Computed values

HSE12 run on BaNi2P2 [I4/mmm], +2.4% biaxial strain in the (001) plane finished: volume = 19.1 Å³ per atom
LDA run on α-SnS [Pnma], +1% biaxial strain in the (100) plane finished: calculated band gap = 0.69 eV; vs expt.: unstrained SnS (alpha-SnS, orthorhombic Pnma): band gap = 1.05 eV
GGA-PBEsol run on Rb₃Ag₃Sb₂ [R-3m, rhombohedral] (remark: without LO-TO splitting) finished: highest zone-center phonon = 203 cm⁻¹
GGA-PBEsol run on CuSc₂O [R3m, rhombohedral], (0001) biaxial strain, ε = -1.5% finished: lowest optical phonon at the zone centre (negative if imaginary) = 135.0 cm⁻¹
r²SCAN run on BaSr2Mg6N6 [P-31m] finished: volume = 14.8 Å³ per atom
r²SCAN run on NaLiS [P4₂/mmc, tetragonal] finished: formation energy = -1.34 eV per atom
SevenNet-0 (machine-learned potential) run on Ta2VCu [P42/mmc] finished: elastic constant C44 = 38.56 GPa, highest zone-centre vibration of the computed cell = 235.2 cm⁻¹, Poisson's ratio (Hill average) = 0.399, longitudinal speed of sound in a polycrystal = 4.404 km/s, transverse speed of sound in a polycrystal = 1.808 km/s, elastic Debye temperature = 242.4 K
r²SCAN run on InGa2BAs4 [R3m], -0.8% biaxial strain in the (0001) plane finished: density of states within about 0.2 eV of the Fermi level = 0.029 states/eV per atom, energy relative to the unstrained cell = 1.376 meV/atom, mean in-plane stress, positive in tension = -1.279 GPa
HSE06 run on ordered In₀.₂₅Ga₀.₇₅N [Pmm2, orthorhombic], pressurized to 8 GPa finished: calculated smallest direct gap = 2.284 eV; vs expt.: In0.25Ga0.75N (alloy, wurtzite, P63mc): band gap = 2.71 eV (film, spectroscopic ellipsometry)
GGA-PBEsol run on Pb₂HfTiO₆ [Imm2, orthorhombic], pressurized to 4 GPa finished: lowest optical phonon at the zone centre (negative if imaginary) = 22.85 cm⁻¹
WC run on AuBiS₂ [R-3m, rhombohedral], (0001) biaxial strain, ε = -1.5% finished: lowest optical phonon at the zone centre (negative if imaginary) = 42.96 cm⁻¹
HSE06 run on CaAl₂O₄ [P6₃22, hexagonal] finished: calculated band gap = 4.82 eV
SOGGA run on AgAu₅In₂ [I4/mmm, tetragonal] finished: formation energy = -0.13 eV per atom
HSE06 run on Cd₃Hg₂STe₄ [Imm2, orthorhombic] finished: calculated smallest direct gap = 0.662 eV, hole mass (harmonic mean over directions) = 0.152 m_e
r2SCAN+rVV10 run on 2H-WSe₂, (0001) biaxial strain, ε = +3% finished: energy relative to the unstrained cell = 26.37 meV/atom, mean in-plane stress, positive in tension = 6.518 GPa
AM05 run on Cu₄Zn₂Ge₂Se₅S₃ [P1, triclinic] (remark: doubtful: the gap is so narrow that the bands may be inverted) finished: electron effective mass = 0.07 electron masses
PET-OMat-S (machine-learned potential) run on Ca₂Ag₃ [Immm, orthorhombic] finished: lowest optical phonon at the zone centre (negative if imaginary) = 53.43 cm⁻¹
HSE06 run on GeO2 [I4/m] (remark: without LO-TO splitting) finished: highest zone-center phonon = 848 cm⁻¹; vs expt.: GeO2 (rutile, P42/mnm): highest zone-centre phonon = 870 cm⁻¹ (single crystal, B2g, Raman)
optB88-vdW run on Y2SiSe [R-3m], on the lattice of Sc2SiSe finished: density of states within about 0.2 eV of the Fermi level = 0.255 states/eV per atom, mean Fermi velocity = 4.928 10⁵ m/s
vdW-DF3-opt2 run on ordered Hf₀.₅Zr₀.₅O₂ [Pc, monoclinic] finished: volume = 11.2 Å³ per atom
r²SCAN run on TiIrAl₄ [Cmmm, orthorhombic] finished: density = 5.248 g/cm³, mean distance to the nearest neighbour = 2.617 Å, lattice constant a = 5.409 Å, lattice constant b = 9.143 Å, lattice constant c = 4.454 Å, mean distance from the Ir site to its 10 nearest neighbours = 2.640 Å
r²SCAN run on ordered MgS₀.₂₅Se₀.₇₅ [Pm-3m, cubic], +1.6% uniaxial deformation along [110], cell otherwise fixed finished: energy relative to the unstrained cell = 2.024 meV/atom, uniaxial stress, positive in tension = 2.079 GPa
GGA-PBEsol run on YZrP₂ [R-3m, rhombohedral] finished: density of states within about 0.2 eV of the Fermi level = 0.381 states/eV per atom, mean Fermi velocity = 6.357 10⁵ m/s, shear modulus (Hill average) = 73.59 GPa, Young's modulus (Hill average) = 182.8 GPa, elastic constant C11 = 210.7 GPa, elastic constant C12 = 57.47 GPa
r²SCAN run on ordered In₀.₂Al₀.₈N [I-4m2, tetragonal] finished: calculated smallest direct gap = 2.675 eV; vs expt.: In0.2Al0.8N (alloy, P63mc): band gap = 4.24 eV (film, along c, 300 K, spectroscopic ellipsometry)
rVV10 run on SeTe₂ [P1, triclinic], (001) biaxial strain, ε = -1% finished: volume = 31.8 Å³ per atom
GGA-PBEsol run on L12 Mn₃Pt, under uniaxial strain of -1.2% in the [110] direction (remark: doubtful) finished: lowest optical phonon at the zone centre (negative if imaginary) = 126.5 cm⁻¹
MACE-MPA-0 (machine-learned potential) run on Ta5W3N8 [C2/m] finished: bulk modulus = 427 GPa
GGA-PBEsol run on RhPt₂Pd [P4/mmm, tetragonal] finished: bulk modulus = 267 GPa
LDA run on HfZrGa2 [Amm2] finished: density of states within about 0.2 eV of the Fermi level = 0.563 states/eV per atom, mean Fermi velocity = 4.377 10⁵ m/s
LDA run on Zr₂TiNi [P4/mmm, tetragonal] finished: lowest optical phonon at the zone centre (negative if imaginary) = 114.5 cm⁻¹
r²SCAN run on ordered Ba₀.₇₅Sr₀.₂₅O [Cmmm, orthorhombic] finished: calculated smallest direct gap = 2.436 eV
LDA run on AgSnF6 [P-1], +3% biaxial strain in the (001) plane (remark: without LO-TO splitting) finished: highest zone-center phonon = 545 cm⁻¹